{"formula": "CdBi3N", "sg": "Pm-3m", "xc": "optB88-vdW", "density of states within about 0.2 eV of the Fermi level [states/eV per atom]": 0.597}
{"formula": "NbNiCo₄", "sg": "F4̄3m", "xc": "HSE06", "density of states within about 0.2 eV of the Fermi level [states/eV per atom]": 0.612, "spin polarisation near the Fermi level [%]": -52.61, "largest spin moment on one atom [μB]": 2.105}
{"formula": "NbCu", "sg": "P6₃/mmc", "xc": "LDA", "density of states within about 0.2 eV of the Fermi level [states/eV per atom]": 0.609, "mean Fermi velocity [10⁵ m/s]": 2.875}
{"formula": "SrZn2GaSi", "sg": "I4mm", "case": "+2.4% uniaxial strain along [100]", "xc": "PBEsol", "density of states within about 0.2 eV of the Fermi level [states/eV per atom]": 0.252, "energy relative to the unstrained cell [meV/atom]": 3.394, "uniaxial stress, positive in tension [GPa]": 2.442}
{"formula": "AgMnO₂", "sg": "C2/m", "case": "biaxial ε∥ = -2%, (100) plane", "xc": "LDA", "remark": "not the ground state", "density of states within about 0.2 eV of the Fermi level [states/eV per atom]": 0.229, "mean Fermi velocity [10⁵ m/s]": 2.025, "spin polarisation near the Fermi level [%]": -1.92, "largest spin moment on one atom [μB]": 3.504}
{"formula": "NbGa", "sg": "Cmcm", "xc": "HSEsol", "remark": "doubtful: the average over energy may be far from the value at the Fermi level itself, and can even change the other way", "density of states within about 0.2 eV of the Fermi level [states/eV per atom]": 0.186}
{"formula": "Nb3Ni", "sg": "Pm-3n", "xc": "PBEsol", "density of states within about 0.2 eV of the Fermi level [states/eV per atom]": 1.139, "shear modulus (Hill average) [GPa]": 85.06, "Young's modulus (Hill average) [GPa]": 223.3, "elastic constant C11 [GPa]": 375.2, "elastic constant C12 [GPa]": 110.1, "elastic constant C44 [GPa]": 62.72}
{"formula": "Yb₆LuScO₂", "sg": "Fm3̄m", "xc": "rev-vdW-DF2", "density of states within about 0.2 eV of the Fermi level [states/eV per atom]": 0.788}
{"formula": "Ba₂Cu", "sg": "Amm2", "xc": "HSE06", "density of states within about 0.2 eV of the Fermi level [states/eV per atom]": 0.734, "mean Fermi velocity [10⁵ m/s]": 4.259}
{"formula": "VNbWC3", "sg": "I4mm", "case": "+1.5% uniaxial strain along [100], other dimensions held", "xc": "PBEsol", "density of states within about 0.2 eV of the Fermi level [states/eV per atom]": 0.485, "energy relative to the unstrained cell [meV/atom]": 4.116, "uniaxial stress, positive in tension [GPa]": 8.608}
{"formula": "fluorite-type NiSi₂", "xc": "MS-PBEl", "density of states within about 0.2 eV of the Fermi level [states/eV per atom]": 0.292, "mean Fermi velocity [10⁵ m/s]": 6.462, "Drude plasma energy (mean over directions) [eV]": 5.479, "resistivity times mean free path, ρλ (mean over directions) [10⁻¹⁶ Ω m²]": 13.14, "expt.": "plasma energy = 4.6 eV"}
{"formula": "Nb₆Cu₃Ag", "sg": "Amm2", "case": "under biaxial strain of -2.25% in the (010) plane, other dimensions fixed", "xc": "HSE06", "density of states within about 0.2 eV of the Fermi level [states/eV per atom]": 0.431, "energy relative to the unstrained cell [meV/atom]": 20.89, "mean in-plane stress, positive in tension [GPa]": -9.830}
{"formula": "Mn₂PtSn", "sg": "F4̄3m", "xc": "r2SCAN", "remark": "not the ground state", "density of states within about 0.2 eV of the Fermi level [states/eV per atom]": 1.042, "mean Fermi velocity [10⁵ m/s]": 2.326, "spin polarisation near the Fermi level [%]": -71.44, "largest spin moment on one atom [μB]": 4.167}
{"formula": "TaZr₂MoP₄", "sg": "Pmm2", "xc": "OFR2", "density of states within about 0.2 eV of the Fermi level [states/eV per atom]": 0.653}
{"formula": "Ni₄TeS₃", "sg": "Pm", "case": "under uniaxial strain of +1.5% in the [100] direction", "xc": "optB88-vdW", "density of states within about 0.2 eV of the Fermi level [states/eV per atom]": 0.742}
{"formula": "InGa₂AlAs₄", "sg": "C2/m", "xc": "optB88-vdW", "density of states within about 0.2 eV of the Fermi level [states/eV per atom]": 0.391}
{"formula": "ZrSeTe", "sg": "C2/m", "case": "+0.8% uniaxial strain along [100]", "xc": "LDA", "density of states within about 0.2 eV of the Fermi level [states/eV per atom]": 0.170}
{"formula": "TiNbAs", "sg": "P4/nmm", "xc": "optB88-vdW", "density of states within about 0.2 eV of the Fermi level [states/eV per atom]": 0.684}
{"formula": "CaGeN", "sg": "P4/nmm", "case": "under uniaxial strain of +1% in the [001] direction", "xc": "r2SCAN", "density of states within about 0.2 eV of the Fermi level [states/eV per atom]": 0.166, "energy relative to the unstrained cell [meV/atom]": 1.331, "uniaxial stress, positive in tension [GPa]": 2.633}
{"formula": "MnCo3Ga4", "sg": "P4/mmm", "xc": "LDA (VWN)", "density of states within about 0.2 eV of the Fermi level [states/eV per atom]": 0.569, "spin polarisation near the Fermi level [%]": 0.27, "largest spin moment on one atom [μB]": 2.523}
{"formula": "VTe₂", "sg": "P3̄m1", "xc": "HSE06", "density of states within about 0.2 eV of the Fermi level [states/eV per atom]": 0.407, "spin polarisation near the Fermi level [%]": 44.43, "largest spin moment on one atom [μB]": 1.918}
{"formula": "Ti₄Nb₃", "sg": "R3̄m", "xc": "HSE06", "density of states within about 0.2 eV of the Fermi level [states/eV per atom]": 0.944}
{"formula": "ZrSe", "sg": "P6̄m2", "case": "constrained to the ZrTe lattice", "xc": "HSE06", "density of states within about 0.2 eV of the Fermi level [states/eV per atom]": 0.080}
{"formula": "Y₂ZrN₃", "sg": "P3̄m1", "case": "P = 8 GPa", "xc": "r2SCAN", "density of states within about 0.2 eV of the Fermi level [states/eV per atom]": 0.177}